Computed values

compound, symmetry, case, functional, result, expt.
IrCo5, P4/mmm, -0.5% isotropic strain within the (001) plane, r²SCAN, net moment 1.67 μB per atom, -
Cs2Cd2PBi, P4mm, -, r²SCAN, volume 34.3 Å³ per atom, -
ZrYNO2, I2_12_12_1, -, MACE-MPA-0 (machine-learned potential), volume 13.7 Å³ per atom, -
manganese(III) fluoride, Pm-3m, FM state, DFT-LDA, density of states within about 0.4 eV of the Fermi level 0.144 states/eV per atom; spin polarisation near the Fermi level 99.44 %; largest spin moment on one atom 3.276 μB, "MnF3 (monoclinic, C2/c): ordered moment = 4 μB (for Mn, neutron diffraction)"
ZnMg3STeSe2, Amm2, -, GGA-PBEsol, energy of formation -0.94 eV per atom, -
Bi4S3, R-3m, cell parameters taken from Sb4S3, rev-vdW-DF2, density of states within about 0.4 eV of the Fermi level 0.206 states/eV per atom, -
AsS2, C2/m, "[010] axis strained by +2%, remaining dimensions unchanged", HSE06+D3, mean distance to the nearest neighbour 2.160 Å; shortest distance from S to its first shell of neighbours 2.051 Å; longest distance from S to its first shell of neighbours 2.214 Å, -
C6H18Si2Po, C2/c, -, rVV10, energy of formation -0.22 eV per atom, -
Hg2Zn5S7, I-4m2, -2% biaxial strain in the (001) plane, Stillinger-Weber (force field), volume 20.9 Å³ per atom, -
zircon-type LuVO4, I41/amd, -, GGA-PBEsol, volume 12.7 Å³ per atom, "volume = 12.80 Å³/atom (298 K, diffraction)"
In8NiSc2, P4/mmm, -, MACE-MPA-0 (machine-learned potential), shear modulus (Hill average) 24.95 GPa; Young's modulus (Hill average) 65.97 GPa; elastic constant C11 95.53 GPa; elastic constant C12 44.69 GPa; elastic constant C13 46.78 GPa; elastic constant C33 89.69 GPa, -
C10H16N2O3Te4, C2/c, -, r2SCAN+rVV10, energy of formation -0.06 eV per atom, -
Al5Co4Ta, P4/mmm, +1% isotropic strain within the (001) plane, r²SCAN, strain normal to the (001) plane -0.854 %, -
C8H6Se2, P2_1/c, at 1.5 gigapascals, PET-OMat-S+D3(BJ) (machine-learned potential), lowest optical phonon at the zone centre (negative if imaginary) 42.37 cm⁻¹, -
BiUTe, P4/nmm, "biaxially strained by +3% in the (001) plane, cell otherwise fixed", r²SCAN, net moment 0.94 μB per atom, "unstrained BiUTe (P4/nmm): saturation moment per atom = 0.7333 μB (single crystal, along c, 2 K, VSM magnetisation against field)"
C15b SnCu4Mg, -, -0.75% strain applied along the [001] axis, r²SCAN, density 7.740 g/cm³; mean distance to the nearest neighbour 2.598 Å; shortest distance from Cu to its first shell of neighbours 2.456 Å; longest distance from Cu to its first shell of neighbours 2.490 Å; mean transverse strain 0.231 %, -
SrAg2SiS3Se, P1, -, GGA-PBEsol, hole mass (harmonic mean over directions) 0.350 m_e, -
NiPd3Fe3Mn, Pmm2, -, r²SCAN, net moment 1.83 μB per atom, -
MgCN2, R-3m, -, r²SCAN, mean electron mass 0.94 electron masses, -
Lu3Zn4Si2, P-62m, -, r²SCAN, elastic constant C33 176.4 GPa; elastic constant C44 93.52 GPa; Poisson's ratio (Hill average) 0.203; longitudinal speed of sound in a polycrystal 4.645 km/s; transverse speed of sound in a polycrystal 2.835 km/s; elastic Debye temperature 358.0 K, -
Al2LuLaO6, Imm2, -, GGA-PBEsol, mean electron mass 0.84 electron masses, -
BaAl2ZrO6, R32, -, SevenNet-l3i5 (machine-learned potential), volume 11.1 Å³ per atom, -
cubic perovskite CaNbO3, Pm-3m, -, r²SCAN, computed band gap 0.00 eV, -
AlW2TaC2, P6_3/mmc, -, TASK, density of states within about 0.4 eV of the Fermi level 0.469 states/eV per atom, -